DFT results

formula & space group & case & functional & remark & result & expt. \\
\hline
GeO8Si3 & P2/m & - & rev-vdW-DF2 & - & average volume per atom 8.3 A^3/atom & - \\
As3N5 & Imm2 & -2.4% biaxial strain in the (100) plane & DFT-PBEsol & - & harmonic average of the effective mass of holes over crystal directions 1.304 m_0; strain energy 7.243 meV/atom; mean in-plane stress σ_∥ (positive = tensile) -4.304 GPa & - \\
Pt2S2Se4Ti & - & ultrathin sheet, -2% uniaxial strain along a shortest lattice vector & DFT-r2SCAN & - & in-plane lateral strain 0.501 % & - \\
alpha-NiS & P63/mmc & -1.2% biaxial strain in the (0001) plane & DFT-r2SCAN & - & frequency of the lowest Γ-point optical mode (negative values denote imaginary frequencies) 106.2 1/cm & - \\
PdPt3Si4 & Pm & -2% uniaxial strain along [100] & DFT-PBE & - & average volume per atom 15.2 A^3/atom & - \\
HfTi4C2N3 & R3m & - & vdW-DF2 & doubtful: it includes the strain energy of another functional's geometry & formation energy per atom -1.50 eV atom⁻¹ & - \\
GeSc2SeTe3 & Imm2 & -1.6% uniaxial strain along [010] & DFT-r2SCAN & - & average volume per atom 27.7 A^3/atom & - \\
Cs2S5Si3Sr8 & Fmm2 & - & DFT-r2SCAN & - & average volume per atom 33.2 A^3/atom & - \\
Sn2Si5C2Ge5 & R3m & +1% uniaxial strain along [0001] & DFT-PBE & - & a-axis lattice constant 3.840 Å; unit cell dimension c 67.54 Å; crystallographic density D_x 4.419 g/cc; mean distance to the closest neighbouring atom 2.283 Å; shortest Si nearest-neighbour distance 1.918 Å; longest Si–neighbour distance in the first coordination sphere 2.436 Å & - \\
CaO6PbSrTi & I-4 & - & DFT-r2SCAN & - & average volume per atom 12.9 A^3/atom & - \\
NbSe8W3 & Imm2 & +4.5% shear strain between [001] and [010] & PBE+D3(BJ) & - & mean distance to the closest neighbouring atom 2.540 Å; shortest Se nearest-neighbour distance 2.529 Å; longest Se–neighbour distance in the first coordination sphere 2.587 Å & - \\
Ag3CuNi2Sn2 & Amm2 & - & DFT-PBEsol & - & computed energy band gap 0.00 eV & - \\
CGe3Si2Sn2 & Amm2 & +1% uniaxial strain along [010] & GFN1-xTB (tight binding) & - & average volume per atom 21.6 A^3/atom & - \\
Y2Sc3N5 & C2/m & - & DFT-PBE & - & formation energy per atom -1.79 eV atom⁻¹ & - \\
CaMoO6Sr2 & Fm-3m & at 3 GPa & GW (G0W0@PBE) & - & computed energy band gap 3.49 eV & CaMoO6Sr2 (P21/c) at ambient pressure: optical gap 2.7 eV (at room temperature, from the onset of optical absorption) \\
Ge2Ni3Pt3Si & Pm & - & DFT-PBE & - & computed energy band gap 0.00 eV & - \\
VReS4 & P-3m1 & - & PBE+D3(BJ) & - & formation energy per atom -0.70 eV atom⁻¹ & - \\
SeTeZn2 & P1 & - & DFT (LDA) & - & relative energy vs. P3m1 ordering -5.995 meV/atom & - \\
Ca3Se4Sn & Pmmm & - & MACE-MPA-0 (machine-learned potential) & - & average volume per atom 27.1 A^3/atom & - \\
Ge2Sb2SeTe4 & Cm & - & TASK & - & computed direct gap E_g,dir 0.571 eV & Ge2Sb2SeTe4 (alloy, R-3m): band gap 0.59 eV (film, FTIR reflectance and ellipsometry) \\
gallium(III) phosphide & R-3m & - & RPBE+D3 & - & computed direct gap E_g,dir 1.227 eV & GaP (zincblende, F-43m): smallest direct gap 2.78 eV (300 K, at zone centre) \\
NbS3SeW & P3m1 & -2.4% biaxial strain in the (0001) plane & optB88-vdW & - & computed energy band gap 0.00 eV & - \\
K2NaFeF6 & Fm-3m & on the lattice of Rb2NaFeF6 & DFT-PBEsol & - & magnetization M 0.50 Bohr magnetons per atom & - \\
CdMgSTe & R3m & +2% biaxial strain in the (10-10) plane & PBE+D3(BJ) & - & computed direct gap E_g,dir 0.484 eV & - \\
MoWS4 & P-6m2 & - & MACE-MPA-0+D3(BJ) (machine-learned potential) & - & average volume per atom 17.9 A^3/atom & - \\
Cd5MgS3Se3 & P3m1 & -1.5% biaxial strain in the (0001) plane & DFT-PBE & - & a-axis lattice constant 4.206 Å; unit cell dimension c 21.11 Å; crystallographic density D_x 4.721 g/cc; mean distance to the closest neighbouring atom 2.562 Å; shortest S nearest-neighbour distance 2.462 Å; longest S–neighbour distance in the first coordination sphere 2.574 Å & - \\
HfPtSi & F-43m & - & PET-MAD-S 1.6 (machine-learned potential) & - & G_H 67.89 GPa; Young's modulus E in the Hill approximation 180.2 GPa; second-order elastic constant C11 246.3 GPa; second-order elastic constant C12 137.9 GPa; second-order elastic constant C44 78.91 GPa; VRH Poisson's ratio 0.327 & - \\
GeSi2Sn & P3m1 & - & DFT (LDA) & - & density of states N(E) averaged over approximately E_F ± 0.2 eV 0.121 states/eV per atom & - \\
MoS2Te2W & P-6m2 & at 2 GPa & DFT (LDA) & without LO-TO splitting & top zone-centre optical mode 409 1/cm & - \\
HfN2W & C2/m & - & DFT-PBEsol & - & formation energy per atom -1.01 eV atom⁻¹ & - \\
CoFe2Ni & P4mm & - & EAM (force field) & without LO-TO splitting & top zone-centre optical mode 297 1/cm & - \\
HfSe6Te2W3 & P-6m2 & - & DFT-PBEsol & doubtful: it includes the strain energy of another functional's geometry & formation energy per atom -0.56 eV atom⁻¹ & - \\